Ba2SrZr3O9 (space group P-3m1) / WC / directionally averaged hole effective mass (harmonic mean): 1.216 m₀
HfSnP2I2 (space group #6), under biaxial strain of -3% in the (100) plane / PBE+D3(BJ) / d_max from P to its first coordination shell: 2.621 angstrom / out-of-plane strain normal to (100): 2.750 %
Ba2NbSnO6 (space group #123) / DFT (PBE) / cell volume per atom: 15.0 Å3/atom
K2PtSeS (space group #47) / PBE0@PBE / calculated Eg^dir: 3.501 eV
HgZn4S4Se (space group R3m) / DFT (PBEsol) / directionally averaged hole effective mass (harmonic mean): 0.392 m₀
ordered In0.125Ga0.875P (space group #156) / PET-MAD-S 1.6+D3(BJ) (machine-learned potential) / cell volume per atom: 20.6 Å3/atom
SnGe7 (space group P3m1) / RPBE / calculated electronic band gap: 0.00 eV; vs measured: SnGe7 (alloy, Fd-3m): band gap = 0.46 eV (film, 295 K, photoluminescence peak)
MoSiC2 (space group #156), ε_[0001] = +1.5%, uniaxial / PET-OMat-S (machine-learned potential) (remark: without LO-TO splitting) / highest optical phonon frequency at Γ: 792 cm^-1
MgZnTi2O6 (space group R3), -0.5% biaxial strain in the (0001) plane / WC (remark: doubtful: it includes the strain energy of another functional's geometry) / E(ε) − E(0): -1.185 meV atom⁻¹
ordered Bi2S1.5Te1.5, free-standing 2D crystal / DFT (PBE) / VBM depth below vacuum: 5.77 eV
Pb3ZrTi2O9 (space group #99), ε_[110] = +3%, uniaxial / PBEsol+U / calculated Eg^dir: 2.744 eV
ordered Sc0.8Ga0.2N (space group #166) / SevenNet-l3i5+D3(BJ) (machine-learned potential) / lowest optical phonon frequency at Γ (imaginary shown as negative): 81.28 cm^-1
Pb2SnTiO6 (space group #123), pressure: 3 GPa / DFT (PBEsol) / ΔV/V0: -1.633 %
Sr3TiO5 (space group #140) / rigid-ion Morse (force field) / elastic constant C44: 43.75 GPa / VRH Poisson's ratio: 0.258 / longitudinal sound velocity vl (polycrystalline): 4.875 km s⁻¹ / transverse elastic wave velocity in the polycrystal: 2.784 km s⁻¹ / θD from elastic constants: 367.8 K
NaPSeTe (space group #156), lattice parameters set to NaAsSeTe values / HSE06@PBE / calculated electronic band gap: 0.35 eV
VPtTe4 (space group #10), under biaxial strain of -3% in the (100) plane / DFT-LDA / density of electronic states g(E) within roughly 0.2 eV on either side of the Fermi level: 0.575 states/eV per atom / spin polarization near EF: 44.82 % / highest spin moment of any atom: 1.525 μB
hexagonal Na3Sb, ε_[1-100] = +2%, uniaxial / HSE06@PBE / calculated electronic band gap: 0.99 eV; vs measured: unstrained Na3Sb (α, P63/mmc): band gap = 1.1 eV
MnZnO3 (space group #155), under biaxial strain of -1.5% in the (0001) plane / PET-OMat-S (machine-learned potential) / E(ε) − E(0): 4.613 meV atom⁻¹ / average in-plane stress (tensile positive): -4.891 GPa
ScGaAlN3 (space group #156) / PET-MAD-S 1.6 (machine-learned potential) / lowest optical phonon frequency at Γ (imaginary shown as negative): 139.9 cm^-1
Zr2FePt3 (space group #166), +3.6% shear deformation between [0001] and [1-100] / DFT (PBEsol) / average nearest-neighbor distance ⟨dNN⟩: 2.664 angstrom / d_min(Zr–first shell): 2.923 angstrom / d_max from Zr to its first coordination shell: 3.194 angstrom
AuPdSn2 (space group #164) / DFT-LDA / enthalpy of formation: -0.40 eV per atom
W3Ni2Al4 (space group #21), pressure: 5 GPa / DFT (PBEsol) / d_max from W to its first coordination shell: 3.091 angstrom / ΔV/V0: -2.461 %
PtPdSi2 (space group #31), under biaxial strain of +2.4% in the (100) plane / DFT (PBEsol) / unit-cell edge length a: 3.428 angstrom / lattice parameter b: 5.694 angstrom / length of lattice vector c: 6.151 angstrom / mass density: 9.893 g/cm³ / average nearest-neighbor distance ⟨dNN⟩: 2.449 angstrom / d_min(Si–first shell): 2.443 angstrom
CoTi (space group #221), lattice parameters set to CoAl values / MACE-MPA-0 (machine-learned potential) (remark: without LO-TO splitting) / highest optical phonon frequency at Γ: 212 cm^-1